According to GGA-PBEsol, GaAlO<sub>3</sub> in R32, No. 155 ((0001) in-plane biaxial strain of +1%) (remark: without LO-TO splitting) has a maximum zone-center phonon frequency (no LO-TO splitting) of 686 cm-1.
According to GGA-PBEsol, CuNi<sub>2</sub>O<sub>4</sub> in Fd-3m, No. 227 ((001) in-plane biaxial strain of +1.6%) (remark: doubtful) has a D(E) averaged from about 0.4 eV below to about 0.4 eV above E<sub>F</sub> of 0.557 states/eV per atom, a spin polarisation of the electronic states near the Fermi level of 34.36 % and an average in-plane normal stress (+ tensile, − compressive) of 2.226 GPa.
According to GGA-PBEsol, FeSi-type ruthenium monosilicide in P2<sub>1</sub>3, No. 198 has a minimum optical phonon frequency ω<sub>min</sub> at the Γ point (imaginary modes negative) of 160.7 cm-1.
At the GGA-PBE level, AgCu<sub>11</sub>Al<sub>4</sub> in P-4m2, No. 115 ((001) in-plane biaxial strain of +1%) (remark: doubtful) shows an E<sub>strained</sub> − E<sub>unstrained</sub> of 1.208 meV/atom.
At the GGA-PBE level, ordered Sc<sub>0.5</sub>Ga<sub>0.5</sub>N in C2/m, No. 12 shows a density of 5.511 g cm⁻³, an average nearest-neighbor distance of 2.155 angstrom, a cell parameter a of 10.33 angstrom, a b lattice parameter of 3.120 angstrom, a cell parameter along the c axis of 5.400 angstrom and an angle between the a and c axes of the conventional cell of 98.90 deg.
At the PET-MAD-S 1.6 (machine-learned potential) level, SnSc2S2Te2 in I-4m2 shows a minimum optical phonon frequency ω<sub>min</sub> at the Γ point (imaginary modes negative) of -190.6 cm-1.
At the SevenNet-l3i5 (machine-learned potential) level, potassium tantalate (KTaO<sub>3</sub>) in R-3, No. 148 shows an atomic volume of 15.7 Å³ per atom. As measured, KTaO3 (Pm-3m) has a volume of 12.69 Å³/atom (298 K, diffraction).
According to GGA-PBE, In3P2Sb in I-4m2 has a polycrystalline shear modulus in the Voigt-Reuss-Hill approximation of 25.15 GPa, a Young's modulus (Voigt–Reuss–Hill average) of 64.66 GPa, a C<sub>11</sub> of 88.51 GPa, a C<sub>12</sub> of 24.13 GPa, a C<sub>13</sub> of 38.51 GPa and a C<sub>33</sub> of 72.21 GPa.
According to MACE-MPA-0 (machine-learned potential), CdMnTe<sub>2</sub> in C2/m, No. 12 has a θ<sub>D</sub> from the mean sound velocity of 188.0 K.
At the GGA-PBE level, Ta<sub>2</sub>RuN<sub>3</sub> in P-62m, No. 189 shows a ρλ along the c-axis of 9.933 10⁻¹⁶ Ω m².
According to PET-OMat-S (machine-learned potential), TiCoBi in F-43m has a B<sub>0</sub> of 125 GPa.
At the GGA-PBEsol level, LiCr3O8 in Pnnm (remark: not the ground state) shows a minimum optical phonon frequency ω<sub>min</sub> at the Γ point (imaginary modes negative) of 108.9 cm-1.
At the GGA-PBE level, a two-dimensional (2D) nanosheet of SnPtSe<sub>4</sub> (uniaxially strained in-plane by +2.4%, normal to a shortest lattice vector) shows a minimum optical phonon frequency ω<sub>min</sub> at the Γ point (imaginary modes negative) of 78.28 cm-1.
According to PET-OMat-S (machine-learned potential), rhombohedral titanium bismuth iron oxide (TiBiFe2O6) in #146 (remark: not the ground state) has a B<sub>0</sub> of 139 GPa.
At the GGA-PBEsol level, Ge<sub>2</sub>Si<sub>2</sub>C in R3m, No. 160 ((0001) in-plane biaxial strain of -2%) shows an out-of-plane strain normal to (0001) of 1.162 %.
According to GGA-PBE, GeSSe in Cc (-3% uniaxial strain along [001]) has a maximum first-shell bond length around selenium of 2.397 angstrom and a mean ε<sub>trans</sub> of 1.033 %.
At the GGA-PBE level, PtNi3Ge2Si2 in Pm shows a formation energy from the elements of -0.44 eV per atom.
At the GGA-PBEsol level, PdNiSi4 in R-3m shows a density of 5.301 g cm⁻³, an average nearest-neighbor distance of 2.365 angstrom, a cell parameter a of 3.938 angstrom, a cell parameter along the c axis of 19.41 angstrom and a mean distance between the palladium site and the 8 closest atoms of 2.465 angstrom.
At the revPBE+D3(BJ) level, ordered Ba<sub>0.25</sub>Sr<sub>0.75</sub>SiN<sub>2</sub> in Cm, No. 8 ((001) in-plane biaxial strain of +1.5%) shows a calculated band gap of 2.83 eV.
According to LDA, Cu2ZnGeTe4 in I-42m (+3% uniaxial strain along [001]) has an E<sub>strained</sub> − E<sub>unstrained</sub> of 3.419 meV/atom and a uniaxial stress (tension positive) of 1.434 GPa.
At the GGA-PBEsol level, Ga<sub>6</sub>NSb<sub>5</sub> in Cm, No. 8 shows an atomic volume of 25.0 Å³ per atom.
According to GGA-PBEsol, MnFePtPd<sub>5</sub> in Pmmm, No. 47 (remark: doubtful: it includes the strain energy of another functional's geometry) has a formation energy from the elements of -0.15 eV per atom.
According to GGA-PBEsol, ordered Mg<sub>0.2</sub>Cd<sub>0.8</sub>S<sub>0.8</sub>Se<sub>0.2</sub> in R3m, No. 160 has a calculated direct gap E<sub>g</sub>,dir of 0.829 eV.
At the MS2 level, ordered Hf<sub>0.5</sub>Ti<sub>0.5</sub>Si in Cmmm, No. 65 (remark: doubtful: it includes the strain energy of another functional's geometry) shows a formation energy from the elements of -0.39 eV per atom.
According to GGA-PBEsol, ordered Ta<sub>0.5</sub>Nb<sub>0.5</sub>C in P3m1, No. 156 (with the lattice vectors of TaNbN<sub>2</sub>) has an average nearest-neighbor distance of 2.036 angstrom and a mean distance between the carbon site and the 4 closest atoms of 2.047 angstrom.
According to GGA-PBEsol, In3Ga2Sb5 in Cm has a formation energy from the elements of -0.08 eV per atom.
According to GGA-PBE, Hf<sub>5</sub>CN<sub>4</sub> in I4/mmm, No. 139 (-4.5% strain applied along the [110] axis) has a mean ε<sub>trans</sub> of 0.761 %.
According to PET-OMat-S+D3(BJ) (machine-learned potential), ordered WS<sub>1.5</sub>Se<sub>0.5</sub> in P3m1, No. 156 has an atomic volume of 18.2 Å³ per atom.
At the PBE+D3(BJ) level, beta-magnesium pyrophosphate shows an effective mass of electrons of 0.46 mₑ.
According to rVV10, ordered W<sub>0.5</sub>Mo<sub>0.5</sub>S<sub>2</sub> in P-6m2, No. 187 has a polycrystalline shear modulus in the Voigt-Reuss-Hill approximation of 37.36 GPa, a Young's modulus (Voigt–Reuss–Hill average) of 92.47 GPa, a C<sub>11</sub> of 216.4 GPa, a C<sub>12</sub> of 54.11 GPa and a C<sub>13</sub> of 12.93 GPa.
At the PET-OMAD-S (machine-learned potential) level, ordered Sn<sub>0.5</sub>Si<sub>1.5</sub>GeC in Cm, No. 8 (under biaxial strain of +1% in the (010) plane, other dimensions fixed) shows an E<sub>strained</sub> − E<sub>unstrained</sub> of 2.092 meV/atom and an average in-plane normal stress (+ tensile, − compressive) of 2.052 GPa.
At the LAK level, LaNiAl2 in Cmmm (+1.5% biaxial strain in the (001) plane) shows a D(E) averaged from about 0.2 eV below to about 0.2 eV above E<sub>F</sub> of 0.679 states/eV per atom.